Computed values

Ta3Nb3Te2 [R-3], 2 + 2 superlattice
functional: PET-MAD-S 1.6 (machine-learned potential)
volume: 18.2 Å³ per atom

TiPt2Se3S3 [R3, rhombohedral], superlattice period 1 + 1
functional: rev-vdW-DF2
theoretical band gap: 0.59 eV

CaAuBi [P63mc, hexagonal]
functional: OFR2
density of states within about 0.4 eV of the Fermi level: 0.230 states/eV per atom

PdSeS [P212121, orthorhombic]
functional: DFT-PBEsol
lattice constant a: 5.616 Å
lattice constant b: 5.715 Å
lattice constant c: 7.415 Å
density: 6.069 g/cm³
mean distance to the nearest neighbour: 2.278 Å
mean distance from Se to its 3 nearest neighbours: 2.376 Å

Pd3Cd [P63/mmc, hexagonal]
functional: rev-vdW-DF2
remark: doubtful: it includes the strain energy of another functional's geometry
formation energy: -0.23 eV per atom

3C-AlN
functional: HSE06@PBE
theoretical band gap: 4.61 eV
expt.: band gap 5.34 eV (zinc blende, indirect)

HfZrNi2Si4 [P4mm, tetragonal]
functional: DFT (LDA)
theoretical band gap: 0.00 eV

Ba2PtCuBiSb [P3m1, trigonal], superlattice period 2 + 2
functional: BLYP
remark: doubtful: it includes the strain energy of another functional's geometry
formation energy: -0.81 eV per atom

PbSeS [P2/m, monoclinic], superlattice period 1 + 1
functional: DFT-r2SCAN
volume: 29.9 Å³ per atom

CsLaCdS3 [Cmcm, orthorhombic]
functional: DFT-HSE06
median energy of the optical transitions: 6.843 eV

FeNiPd3Au [Pmma, orthorhombic], superlattice period 2 + 2
functional: EAM (force field)
volume: 14.1 Å³ per atom

BaSrPb2Br2 [R-3m, rhombohedral], superlattice period 2 + 2
functional: SevenNet-l3i5 (machine-learned potential)
volume: 37.5 Å³ per atom

Ru2BiSb [Pmc21, orthorhombic], superlattice period 1 + 1
functional: DFT-PBEsol
theoretical band gap: 0.00 eV

B1 CaO
functional: SevenNet-0 (machine-learned potential)
volume: 14.2 Å³ per atom
expt.: volume 13.95 Å³/atom (298 K, diffraction)

LiNaTaNbSe6 [Cm, monoclinic], superlattice period 1 + 1
functional: AM05
hole mass (harmonic mean over directions): 0.789 m_e

Sc4CuAuZnAl [P3m1, trigonal], superlattice period 3 + 3
functional: DFT-r2SCAN
density of states within about 0.4 eV of the Fermi level: 0.712 states/eV per atom